Simulation summary

We ran PET-OMat-S (machine-learned potential) on Nb4Ni3PtSi8 (space group I-42m) and found that its formation energy is -0.55 eV/atom. When a (001) film of MoIr2 (about 11 Å thick ({0001} on the underlying hexagonal axes), with Rh for the outermost Ir) is calculated with TM, the work function is 4.87 eV. We ran r2SCAN on the (100) surface of CoCu5Al (space group I4mm) (6.5 Å film) and found that its mean distance to the nearest neighbour is 2.437 Å, its distance between the film's outermost nuclei is 6.041 Å and its shortest distance between two atoms is 2.241 Å. We ran optPBE-vdW on the (100) surface of HfRh2Al5 (space group I4/mmm) (6.1 Å film) and found that its work function is 4.62 eV. We ran r2SCAN on the (100) surface plane of CaPd2GaGe (space group P4/nmm) (8.3 Å thick) and found that its work function is 3.83 eV. When Sc2PdPt8Bi (space group I4/mmm) (widely separated impurity pair) is calculated with r2SCAN, the shortest distance between the two Pd atoms is 5.655 Å. When the (110) surface plane of Ti2WAl (space group Fm-3m) (8.9 Å thick) is calculated with r2SCAN, the surface energy is 2.34 J/m2. We ran LDA on VPd3 (space group P63/mmc) (remark: doubtful: it includes the strain energy of another functional's geometry) and found that its formation energy is -0.25 eV/atom. We ran PBEsol on Cs2UBr6 (space group Fm-3m) and found that its largest spin moment on one atom is 1.928 μB. We ran DD-RSH-CAM on a neutral Ti vacancy in TiPbO4 (space group I41md) (24-atom cell) and found that its largest spin moment on one atom is 0.725 μB. We ran HSE06 on a neutral Se-on-Tl antisite (8-fold site) in Tl2SiSe3 (space group P-1) (36-atom cell, from the pure elements) (remark: doubtful: it includes the strain energy of another functional's geometry) and found that its formation energy is 2.14 eV. We ran r2SCAN+D3(BJ)-ATM on the (100) surface plane of orthorhombic LaTiO3 (5.6 Å thick) and found that its work function is 2.57 eV. We ran N12 on the (10-10) surface plane of La2CrAl3 (space group P63/mmc) (14.8 Å thick) (remark: doubtful: it includes the strain energy of another functional's geometry) and found that its surface energy is 1.26 J/m2. When CaMn2Bi2 (space group P-3m1) is calculated with PBEsol, the largest spin moment on one atom is 3.920 μB. As measured, it has an ordered moment of 3.85 μB (trigonal CaAl2Si2-type, for Mn, neutron diffraction). We ran LDA on a neutral missing S atom (site 4 of 7) in TaW3S7Te (space group P1) (vs. pure elements, 24 atoms/cell) (remark: doubtful: it includes the strain energy of another functional's geometry) and found that its formation energy is 3.58 eV. When MgZr3Pt2PdAl2 (space group Amm2) is calculated with r2SCAN, the volume is 18.1 Å³/atom. We ran PBEsol on a Co atom occupying a Rh lattice site in Mg2RhAl3 (space group R-3m) (1 in every 4 substituted) and found that its substitution energy is 1.36 eV. We ran HSEsol on the (11-20) surface plane of ZnNbF6 (space group P312) (12.5 Å thick) and found that its work function is 5.30 eV. When a neutral missing In atom in AgInSn (space group P2/m) (vs. pure elements, 24 atoms/cell) is calculated with HSE06 (remark: doubtful: it includes the strain energy of another functional's geometry), the formation energy is 0.66 eV. When the (010) surface of MoPAs (space group Cmc21) (22.9 Å film) is calculated with PBEsol, the surface energy is 1.25 J/m2. We ran HSE06 on the (11-20) surface of BaZn2Sb2 (space group P-3m1) (9.1 Å film) and found that its electron affinity is 2.60 eV. We ran r2SCAN on a Li atom occupying a Pd lattice site (site 2 of 3) in Zr3Pd4 (space group R-3) (1 in every 16 substituted) and found that its substitution energy is 1.11 eV. When a neutral Al interstitial in AgGaAl5 (space group P4/mmm) (28-atom cell) is calculated with PBEsol, the density of states within about 0.4 eV of the Fermi level is 0.362 states/eV per atom. When the (001) surface of Tl2CdGeS4 (space group I-42m) (9.7 Å film) is calculated with LDA, the calculated band gap is 0.00 eV. We ran MACE-MPA-0 (machine-learned potential) on Pd2Zn5 (space group P4/mbm) and found that its volume is 15.5 Å³/atom. We ran PBEsol on neutral antisite Sb on the As sublattice (next to 1 Ga and 3 In) in In6GaAs2Sb5 (space group Cm) (vs. pure elements, 42 atoms/cell) and found that its formation energy is 0.24 eV. When a neutral Al vacancy (site 1 of 5) in GaAl5P3As3 (space group Pmm2) (24-atom cell, from the pure elements) is calculated with HSE06 (remark: doubtful: it includes the strain energy of another functional's geometry), the formation energy is 4.91 eV. We ran PBEsol on a slab model of the (11-20) surface of KRhF6 (~8 Å thick) and found that its work function is 7.79 eV. We ran r2SCAN+rVV10 on Nb substituting for Ta in TaIrCo (space group P63/mmc) (25% Nb) and found that its density of states within about 0.4 eV of the Fermi level is 0.652 states/eV per atom. When a Cd atom occupying a B lattice site in LiBC (space group P63/mmc) (1 in every 18 substituted) is calculated with r2SCAN, the lattice constant a is 2.787 Å. When neutral antisite Sc on the Mg sublattice in MgScNi4 (space group F-43m) (calculated in a cell of 24 atoms) is calculated with MS1, the density of states within about 0.4 eV of the Fermi level is 0.749 states/eV per atom. We ran r2SCAN+rVV10 on a neutral native O interstitial in CdFe2O4 (space group I41/amd) (calculated in a cell of 28 atoms) and found that its net spin moment of the cell is 0.000 μB and its largest spin moment on one atom is 4.025 μB.